Simulation summary

formula, symmetry, system, experiment, theory, remark, result
W2MoSi6, "Fmmm, orthorhombic", -, -, BLYP, -, DOS near E_F (about ±0.2 eV) 0.076 states/eV per atom
Ag2GaAlSe4, "I-4, tetragonal", "cadmium at the gallium position (CdGa), 1 in 4", -, DFT-PBEsol, doubtful, total magnetization of the cell 0.287 μB; largest local magnetic moment (spin contribution) 0.012 μB
InGa2As2Sb, P3m1, "Se substituting for Sb, 1 in 4", -, DFT (LDA), -, unit-cell edge length a 4.174 angstrom; c-axis lattice parameter 10.21 angstrom; average of the 4 shortest interatomic distances from the doping site 2.568 angstrom; relative change in mean atomic volume -0.497 %
CdBe4S3Se2, "Cm, monoclinic", "neutral beryllium monovacancy (VBe) (site 2 of 4), 30-atom cell", -, DFT-PBEsol, "doubtful: the moment doesn't fit the electron count, so bands are partly filled on this k-mesh", total magnetization of the cell 0.638 μB; largest local magnetic moment (spin contribution) 0.093 μB
YCl3, Pm-3m, -, YCl3 (C2/m): volume = 31.05 Å³/atom (diffraction), DFT-PBEsol, -, mean atomic volume 36 Å3/atom
KYS2, "R-3m, rhombohedral", "(11-20) slab, 4.1 Å film", -, DFT-PBE, -, E_surf 0.5 J/m^2
HfSiC2, "P3m1, trigonal", "aluminum at the silicon position (AlSi) (site 1 of 2), 1 in 18", -, DFT-r2SCAN, -, substitution energy E_sub 1.0 eV
Y6Sc6In3Si2N13, "P1, triclinic", far pair, -, DFT (LDA), doubtful, total magnetization of the cell 0.000 μB
SnMoS4, "P-6m2, hexagonal", -, -, PET-OMat-S+D3(BJ) (machine-learned potential), -, formation energy per atom -0.5 eV atom⁻¹
Ge3N4, "I-43d, cubic", "oxygen at the nitrogen position (ON), 1 in 16", -, DFT-PBEsol, doubtful, substitution energy E_sub -0.5 eV
antifluorite Li2O, -, -, band gap = 8.0 eV, HSE06@PBE, -, calculated E_g 6.7 eV
NbWSe4, "P-6m2, hexagonal", "chromium at the niobium position (CrNb), 1 in 4", -, DFT (LDA), -, DOS near E_F (about ±0.4 eV) 0.336 states/eV per atom; spin polarization near E_F -24.52 %; total magnetization of the cell 2.036 μB; largest local magnetic moment (spin contribution) 1.661 μB